| Formula | Symmetry | Case | experiment | Method | Remark | Result |
|---|---|---|---|---|---|---|
| Ba3CdF8 | No. 6 | - | - | HSE06@PBE | - | theoretical direct gap Eg,dir 7.039 eV |
| GeSn2 | No. 164 | 3 GPa | - | PBE | - | volume per atom 30 Å3/atom |
| Ru2CoNi | No. 47 | - | - | PBE | - | volume per atom 12 Å3/atom |
| HgTe (mercury telluride) | No. 216 | - | shear modulus = 14.6 GPa (290 K, Hill average from single-crystal stiffnesses), Young's modulus = 39.4 GPa (290 K, Hill average from single-crystal stiffnesses), C11 = 54.8 GPa (zincblende, 290 K), C12 = 36.6 GPa (cubic), C44 = 20.5 GPa (zincblende, 300 K), Poisson's ratio = 0.344 (isotropic average of measured elastic constants) | MACE-MPA-0 (machine-learned potential) | - | Hill shear modulus 14.54 GPa; VRH-averaged elastic modulus E 38.69 GPa; elastic stiffness coefficient c11 49.33 GPa; elastic stiffness coefficient c12 32.47 GPa; elastic stiffness coefficient c44 20.94 GPa; ν_VRH 0.331 |
| SbB5N6 | No. 8 | - | - | LAK | - | theoretical direct gap Eg,dir 3.570 eV |
| NbS2 | P-3m1 | +2% biaxial strain in the (0001) plane | - | r2SCAN+rVV10 | - | volume per atom 20 Å3/atom |
| CdGeAs2 (cadmium germanium arsenide) | No. 39 | - | CdGeAs2 (I-42d): formation enthalpy = -64.8 kJ/mol | PBEsol | - | formation energy per atom 0.0 eV atom⁻¹ |
| TiWMo2Si8 | No. 119 | - | - | PET-OMAD-S (machine-learned potential) | - | formation energy per atom -0.5 eV atom⁻¹ |
| WS2 (tungsten disulfide) | No. 14 | uniaxial [001] strain of -3%, laterally clamped | - | PET-OMAD-S (machine-learned potential) | - | elastic strain energy 6.627 meV/atom; σ (uniaxial, tension positive) -4.994 GPa |
| HfV2MoN4 | No. 10 | -2.4% (001) biaxial strain | - | PBE | - | theoretical band gap Eg 0.0 eV |
| rock-salt NbC | Fm-3m | - | - | PBE | - | density of states within about 0.2 eV of the Fermi energy 0.359 states/eV per atom; mean carrier speed at the Fermi energy 8.233 10⁵ m/s; orientationally averaged unscreened plasma frequency 7.585 eV; ρ × λ (directional average) 7.060 10⁻¹⁶ Ω m² |
| Ta (tantalum) | No. 225 | - | - | r2SCAN+rVV10 | doubtful: the cell is unstable against strain in DFT | elastic stiffness coefficient c11 132.8 GPa; elastic stiffness coefficient c12 236.9 GPa; elastic stiffness coefficient c44 83.30 GPa |
| BaCu3O4 | No. 65 | strained +2.4% in shear between [100] and [001] | - | LDA | - | density of states within about 0.2 eV of the Fermi energy 0.372 states/eV per atom; elastic strain energy 0.577 meV/atom; shear stress σs 0.513 GPa |
| Ga5N2P3 | No. 44 | 3 GPa | - | r2SCAN | - | a 3.555 Å; unit cell dimension b 18.08 Å; lattice constant c 4.943 Å; mass density 4.909 g/cm³; mean nearest-neighbor separation 2.094 Å; P-site bond length averaged over the 4 nearest neighbours 2.297 Å |
| nantokite (copper(I) chloride) | - | - | band gap = 3.4 eV (direct) | GW (G0W0 from PBE) | - | theoretical band gap Eg 1.3 eV |
| ZnS (zinc sulphide) | No. 186 | uniaxial strain ∥ [0001]: +1.5% | unstrained ZnS (16-layer polytype, P63mc): volume = 19.78 Å³/atom (diffraction) | PET-MAD-S 1.6 (machine-learned potential) | - | volume per atom 20 Å3/atom |
| NaAu2N | No. 123 | - | - | SevenNet-l3i5 (machine-learned potential) | - | elastic stiffness coefficient c44 4.58 GPa; ν_VRH 0.378 |
| InAgO | No. 67 | - | - | PBEsol | - | volume per atom 18 Å3/atom |
| AlCNi3 | No. 221 | uniaxial [110] strain of +4.5%, laterally clamped | - | LDA | - | density of states within about 0.2 eV of the Fermi energy 0.445 states/eV per atom |
| NbTi3Si2Ge2 | Pm | +1.5% biaxial strain in the (001) plane | - | r2SCAN+D3(BJ) | - | electronic density of states at the Fermi level N(EF) 0.581 states/eV per atom |
| WMoSi4 | No. 65 | - | - | PBE | - | formation energy per atom -0.4 eV atom⁻¹ |
| α-gallium nitride | - | +4.5% (0001) biaxial strain | - | LDA | - | elastic strain energy 57.23 meV/atom; average in-plane stress (tensile positive) 16.80 GPa |
| 3R-molybdenum diselenide | No. 160 | - | - | rVV10 | - | lowest Γ-point phonon frequency excluding acoustic modes (imaginary reported as negative) 157.8 cm^-1 |
| In2GaAlS6 | R3 | - | - | RPBE | - | formation energy per atom -0.7 eV atom⁻¹ |
| ScBi2FeO6 | No. 146 | - | - | PBEsol0 | not the ground state | theoretical band gap Eg 4.2 eV |
| Mo2SSeTe2 | No. 156 | +0.75% (0001) biaxial strain | - | SevenNet-0+D3(BJ) (machine-learned potential) | - | elastic strain energy 1.446 meV/atom; average in-plane stress (tensile positive) 1.425 GPa |
| B20 nickel monosilicide | - | uniaxial strain ∥ [001]: -1% | unstrained NiSi (Pnma): volume = 12.15 Å³/atom (diffraction) | PET-OMat-S (machine-learned potential) | - | volume per atom 11 Å3/atom |
| In3AlB2N6 | No. 8 | cell parameters taken from Ga3AlB2N6 | - | PBEsol | - | conduction-band effective mass 0.39 mₑ |
| SrRuO3 (SRO) | No. 74 | - | SrRuO3 (perovskite, Pnma): ordered moment = 1.4 μB (for Ru, neutron diffraction) | r2SCAN | - | density of states within about 0.4 eV of the Fermi energy 0.274 states/eV per atom; spin polarization near the Fermi level -83.77 %; maximum site-projected spin moment 1.126 Bohr magnetons |
| In2GaAlSb4 | No. 25 | -1% (001) biaxial strain | - | PBEsol | - | distance from In to its farthest first-shell neighbor 2.795 Å; out-of-plane strain ε⊥ for the (001) orientation 1.055 % |
| AgAu2Sn | No. 216 | - | - | revTPSS | - | density of states within about 0.2 eV of the Fermi energy 0.261 states/eV per atom; mean carrier speed at the Fermi energy 9.673 10⁵ m/s |
| Ba3SrNb2O9 | No. 194 | 2 GPa | Ba3SrNb2O9 (P63/mmc) at ambient pressure: volume = 16.33 Å³/atom (diffraction) | PBE | - | volume per atom 17 Å3/atom |